Computed values

* Ge2Si11C [#44], +2.4% (100) biaxial strain: SCAN+rVV10 electronic density of states near the Fermi level (within about 0.4 eV) 0.046 states/eV per atom
* ruthenium titanium oxide (RuTi2O6) [#149]: r2SCAN cell volume per atom 10.3 Å³ per atom
* FeCoNi [Pnma]: HSE06 total magnetic moment per atom 2.04 μ_B/atom [experiment: Fe0.3333Co0.3333Ni0.3333 (alloy, Fm-3m): saturation moment per atom 1.7 μB (5 K, SQUID magnetometry)]
* thiourea (CH4N2S) [Pnma], +2.4% uniaxial strain along [001]: LDA calculated E_g 3.28 eV